Computed values

Crystal  Space group  Functional  Volume [Å³/atom]  observed
Fe2TiO4  Imma  AM05  10.4  Fe2TiO4 (Fd-3m): volume 11.14 Å³/atom (diffraction)